Calculated properties

| formula | symmetry | case | functional | remark | result | experiment |
|---|---|---|---|---|---|---|
| Hg2In3 | R-3m, No. 166 | - | r2SCAN meta-GGA | - | width of the hyperbolic range of photon energy 0.00 eV; chroma C* 4; lightness L* 89; redness a* 1; yellowness b* -4; least plasma energy over polarisations 8.81 eV | - |
| vanadium antimonate | I41md, No. 109 | - | r2SCAN+U | - | shear modulus 109 GPa; Young's modulus 281 GPa | - |
| Ag2ZnSnTeS3 | Cm | - | r2SCAN+rVV10 | - | net moment 0.0 μB/atom | - |
| scandium disilicate | P21/c, No. 14 | - | r2SCAN meta-GGA | - | electronic permittivity 3.37; lowest optical vibration at Γ 97 cm⁻¹; highest vibration at Γ, with the longitudinal shift 1237 cm⁻¹ | - |
| Ag3Cd3Ga11Te20 | R3, No. 146 | - | r2SCAN+rVV10 | - | volume 30 Å³/atom | - |
| LiCa3Mg5P5S | P3m1, No. 156 | - | r2SCAN with independent particles and G0W0's gap, where absorption reaches 1 per μm | by direct transitions alone, 1.00 eV above the indirect gap | photon energy at which absorption reaches 1 per μm 3.67 eV | - |
| HfO2 | C2/m | (401) surface | r2SCAN meta-GGA | - | surface energy 1.2 J/m2 | - |
| Ag3PbGe2Si2P6 | Fmm2 | - | r2SCAN meta-GGA | - | volume 20 Å³/atom | - |
| RaSiO3 | C2/c, No. 15 | - | r2SCAN meta-GGA | - | net moment 0.0 μB/atom | - |
| titanium(III) oxide | Fddd, No. 70 | - | r2SCAN+U with independent particles and r2SCAN+U's gap, where absorption reaches 1 per μm | - | photon energy at which absorption reaches 1 per μm 0.46 eV | - |
| Pt2ThSe4 | P4/mnc, No. 128 | - | r2SCAN with the gap of HSE06, with independent particles | - | film's extinction coefficient k at 248 nm 2.02; film's refractive index n at 248 nm 2.31 | - |
| MgZnAs2 | Pca21 | - | r2SCAN+rVV10 | - | energy of formation -0.4 eV/atom | - |
| Cs2TiTe3 | Cmcm, No. 63 | temperature: 600, bands: hse06, doping: 21 | r2SCAN's bands fitted to HSE06's (with spin-orbit coupling) | - | band gap of the bands used, in HSE06 with spin-orbit coupling, negative for an overlap 1.11 eV | - |
| Mg2NiCu3 | R-3m, No. 166 | - | r2SCAN meta-GGA | - | net moment 0.0 μB/atom | - |
| PbSn5O12 | Cmmm, No. 65 | - | r2SCAN+rVV10 | - | energy of formation -1.8 eV/atom | - |
| ScNiH3 | Cmcm, No. 63 | - | r2SCAN meta-GGA | the magnetic order is undecided | largest atomic moment 0.51 μB; magnetisation 0.21 T; size of the spin polarisation at Fermi level 40 %; lead of parallel spins over the best other order 2 meV per magnetic atom | - |
| AgScTe2 | C2/m, No. 12 | - | AMSET without the carriers' screening of phonons (r2SCAN's bands fitted to HSE06's, with spin-orbit coupling) | - | share of polar phonons in the pure crystal's scattering of electrons at 900 K 96 %; ratio of the best axis's peak power factor with electrons at 900 K by AMSET to the worst axis's at that doping 3.8; peak power factor with electrons at 900 K by AMSET along the best axis 29.2 μW/(cm K²); conductivity with 10¹⁹ electrons per cm³ at 900 K by AMSET 15 S/cm; mobility with 10¹⁹ electrons per cm³ at 900 K by AMSET 9 cm²/(V s) | - |
| In2ZrSe3 | P21/m | (101) surface | r2SCAN+rVV10 | - | surface energy 0.3 J/m2 | - |
| antiperovskite Mn3NiN | Pm-3m | - | r2SCAN meta-GGA | - | largest atomic moment 3.08 μB; magnetisation 0.00 T; size of the spin polarisation at Fermi level 0.00 %; lead of parallel spins over the best other order -42 meV per magnetic atom | - |
| K2AsP | P212121 | temperature: 300 | derived from AMSET without the carriers' screening of phonons (r2SCAN's bands fitted to HSE06's, with spin-orbit coupling), and from the phonons' Boltzmann equation (r2SCAN) | - | peak figure of merit with electrons at 600 K for the lattice scaled from 300 K 0.32 | - |
| lanthanum stannate pyrochlore | - | - | Boltzmann equation in r2SCAN | - | share of the lattice thermal conductivity that is tunnelling between modes at 300 K by the Boltzmann equation in r2SCAN 5.72 %; ratio of the best direction's lattice thermal conductivity to the worst's at 300 K by the Boltzmann equation in r2SCAN 1.00; lattice thermal conductivity in its worst direction at 300 K by the Boltzmann equation in r2SCAN 7.41 W/(m K); mean width of the phonons, as a share of their frequency, at 300 K by the Boltzmann equation in r2SCAN 2.06 %; mean lattice thermal conductivity at 300 K by the Boltzmann equation in r2SCAN 7.41 W/(m K); mean lattice thermal conductivity in r2SCAN at 300 K in grains of 20 nm 2.4 W/(m K) | - |
| Ti3V5Al | Imm2, No. 44 | - | DFT (PBEsol) | - | bulk modulus 151 GPa | - |
| BeZr6I12 | R-3, No. 148 | - | HSE06 hybrid DFT | - | frequency of the strongest Raman line in HSE06 123 cm⁻¹; scattering efficiency of the strongest Raman line above 50 cm⁻¹ in HSE06 2419.9 10⁻⁹ per cm and steradian; scattering efficiency of all the Raman lines above 50 cm⁻¹, longitudinal ones aside, in HSE06 8562.7 10⁻⁹ per cm and steradian; share of the strongest Raman line in the spectrum's area, in HSE06 28 %; highest vibration at Γ, without the longitudinal shift, in HSE06 649 cm⁻¹ | - |
| CsSbAs | C2/m | - | r2SCAN+rVV10 | - | energy of formation -0.5 eV/atom | - |
| CuGa2AsSe2 | I-4m2 | - | HSE06 hybrid DFT | - | lattice thermal conductivity in its best direction at 300 K by the Boltzmann equation in HSE06 9.78 W/(m K) | - |
| In4Se | I4/m, No. 87 | - | r2SCAN+rVV10 | - | width of the hyperbolic range of photon energy 0.00 eV; chroma C* 2; lightness L* 87; redness a* -1; yellowness b* -1; least plasma energy over polarisations 5.88 eV | - |
| Rb2Pd | Fm-3m, No. 225 | - | r2SCAN meta-GGA | - | energy of formation 0.1 eV/atom | - |
| BeAlTiO4 | Pnma, No. 62 | - | r2SCAN+U | the magnetic order is undecided | net moment 0.1 μB/atom | - |
| Cs2HgCd2Te3S | C2, No. 5 | spin-unpolarized | r2SCAN meta-GGA | - | density 5.43 g/cm³; cohesive energy 2.35 eV/atom | - |
| indium monosulfide | P63/mmc, No. 194 | - | HSE06+D3 | - | volume 25 Å³/atom | InS (Pnnm): volume 23.29 Å³/atom (diffraction) |
| Cu2CdGeTe3S (001) | Cm, No. 8 | - | r2SCAN+rVV10 | may be polar | surface energy 0.8 J/m2 | - |
| ZnTiN2 | P3m1 | gap: HSE06, wavelength: 248, period: 100, width: 30, height: 150 | Meep, on PBEsol with the gap of HSE06 | - | wire-grid extinction ratio at 248 nm 44.5 dB; wire-grid transmittance at 248 nm 40 % | - |